Simulation summary

Compound & Space group & Case & observed & Theory & Remark & Result \\
\hline
SrPdCd4 & F-43m & - & - & DFT-PBEsol & - & wavenumber of the lowest-lying optical phonon at the Brillouin zone centre (negative if imaginary) 22.30 cm⁻¹ \\
BaAu$_{2}$GaGe & I$\bar{4}$m2 & -0.75% biaxial strain in the (110) plane & - & DFT-PBEsol & - & wavenumber of the lowest-lying optical phonon at the Brillouin zone centre (negative if imaginary) 56.68 cm⁻¹ \\
MgCdHgSe3 & P3m1 & - & - & PET-OMat-S (machine-learned potential) & - & wavenumber of the lowest-lying optical phonon at the Brillouin zone centre (negative if imaginary) 25.62 cm⁻¹; κ$_{l}$,avg (300 K) 2.107 W m-1 K-1; lattice thermal conductivity perpendicular to the c axis at 300 K 2.523 W m-1 K-1; c-axis lattice thermal conductivity at 300 K 1.274 W m-1 K-1; average lattice thermal conductivity of the isotopically pure crystal at 300 K 2.142 W m-1 K-1 \\
MgSiO$_{3}$ post-perovskite & Cmcm & - & MgSiO3 (Pbca): electronic permittivity 2.69 (along b, 60 K, polarised infrared reflectance); MgSiO3 (phase not stated): refractive index 1.65 (at 589 nm) & DFT-r2SCAN & - & wavenumber of the lowest-lying optical phonon at the Brillouin zone centre (negative if imaginary) 206.7 cm⁻¹; average ε$_{∞}$ 3.183; polarization-averaged long-wavelength refractive index 1.784 \\
LaRhGa$_{3}$ & I4mm & - & - & DFT-HSE06 & - & wavenumber of the lowest-lying optical phonon at the Brillouin zone centre (negative if imaginary) 72.56 cm⁻¹ \\
Sr$_{2}$TaNbF$_{14}$ & Pm & - & - & DFT-r2SCAN & - & wavenumber of the lowest-lying optical phonon at the Brillouin zone centre (negative if imaginary) 45.28 cm⁻¹; average ε$_{∞}$ 2.434; polarization-averaged long-wavelength refractive index 1.560 \\
CsKH$_{2}$S$_{2}$ & Pm & -2% biaxial strain in the (100) plane & - & DFT-r2SCAN & - & wavenumber of the lowest-lying optical phonon at the Brillouin zone centre (negative if imaginary) 18.17 cm⁻¹; average ε$_{∞}$ 2.713; polarization-averaged long-wavelength refractive index 1.647 \\
LiFeF$_{6}$ & R$\bar{3}$ & - & - & DFT-HSE06 & - & wavenumber of the lowest-lying optical phonon at the Brillouin zone centre (negative if imaginary) 70.88 cm⁻¹ \\
BaSe$_{3}$ & P$\bar{4}$2$_{1}$m & +3.6% uniaxial strain along [100] & unstrained BaSe3 (P-421m): thermal conductivity 1.07 W/(m K) (polycrystal, 295 K, total thermal conductivity of a semiconductor) & DFT-PBEsol & - & wavenumber of the lowest-lying optical phonon at the Brillouin zone centre (negative if imaginary) 55.65 cm⁻¹; κ$_{l}$,avg (300 K) 0.985 W m-1 K-1; lattice thermal conductivity perpendicular to the c axis at 300 K 0.980 W m-1 K-1; c-axis lattice thermal conductivity at 300 K 0.997 W m-1 K-1; average lattice thermal conductivity of the isotopically pure crystal at 300 K 0.991 W m-1 K-1 \\
ScPd$_{2}$Zn$_{3}$ & P4mm & - & - & MACE-MPA-0 (machine-learned potential) & - & wavenumber of the lowest-lying optical phonon at the Brillouin zone centre (negative if imaginary) 76.97 cm⁻¹ \\
SnS$_{2}$ & Fd$\bar{3}$m & - & - & DFT-r2SCAN & - & wavenumber of the lowest-lying optical phonon at the Brillouin zone centre (negative if imaginary) 63.66 cm⁻¹ \\
CaVZnF$_{6}$ & P312 & - & - & DFT-r2SCAN & - & wavenumber of the lowest-lying optical phonon at the Brillouin zone centre (negative if imaginary) 116.3 cm⁻¹ \\
L12 CrPt$_{3}$ & - & - & - & SevenNet-l3i5 (machine-learned potential) & - & wavenumber of the lowest-lying optical phonon at the Brillouin zone centre (negative if imaginary) 117.2 cm⁻¹ \\
Cd$_{3}$In & Pm$\bar{3}$m & - & - & DFT-r2SCAN & - & wavenumber of the lowest-lying optical phonon at the Brillouin zone centre (negative if imaginary) 56.68 cm⁻¹ \\
RbInC$_{2}$O$_{6}$ & R$\bar{3}$ & - & - & DFT-r2SCAN & - & wavenumber of the lowest-lying optical phonon at the Brillouin zone centre (negative if imaginary) 74.31 cm⁻¹; average ε$_{∞}$ 2.588; polarization-averaged long-wavelength refractive index 1.609; n$_{e}$ − n$_{o}$ -0.203 \\
D022 VPt$_{3}$ & - & +1% biaxial strain in the (100) plane & - & MEAM (force field) & - & wavenumber of the lowest-lying optical phonon at the Brillouin zone centre (negative if imaginary) 122.6 cm⁻¹ \\
AgCd2GaTe4 & I-42m & +1% biaxial strain in the (001) plane & - & DFT-PBEsol & - & wavenumber of the lowest-lying optical phonon at the Brillouin zone centre (negative if imaginary) 32.62 cm⁻¹ \\
Sc$_{2}$HfPt$_{3}$ & Immm & - & - & HISS & - & wavenumber of the lowest-lying optical phonon at the Brillouin zone centre (negative if imaginary) 64.86 cm⁻¹ \\
Li$_{4}$NBr & R$\bar{3}$m & - & - & PET-MAD-S 1.6 (machine-learned potential) & - & wavenumber of the lowest-lying optical phonon at the Brillouin zone centre (negative if imaginary) 116.8 cm⁻¹ \\
ReRh2 & Cmcm & +2% biaxial strain in the (010) plane, other dimensions held & - & SevenNet-0 (machine-learned potential) & - & wavenumber of the lowest-lying optical phonon at the Brillouin zone centre (negative if imaginary) 33.83 cm⁻¹ \\
BaCaMg$_{2}$ & P4/mmm & - & - & MACE-MPA-0 (machine-learned potential) & - & wavenumber of the lowest-lying optical phonon at the Brillouin zone centre (negative if imaginary) 40.47 cm⁻¹ \\
In$_{4}$PAsSb$_{2}$ & Pmm2 & +1% biaxial strain in the (001) plane, other dimensions held & - & DFT-PBEsol & - & wavenumber of the lowest-lying optical phonon at the Brillouin zone centre (negative if imaginary) 35.29 cm⁻¹ \\
TiVMo$_{2}$O$_{6}$ & R3 & - & - & DFT-PBEsol & doubtful: it relaxed to a cell whose proportions differ from the given one's by over 8% & wavenumber of the lowest-lying optical phonon at the Brillouin zone centre (negative if imaginary) 90.92 cm⁻¹ \\
hexagonal close-packed Ni & - & - & - & DFT-r2SCAN & - & wavenumber of the lowest-lying optical phonon at the Brillouin zone centre (negative if imaginary) 109.6 cm⁻¹ \\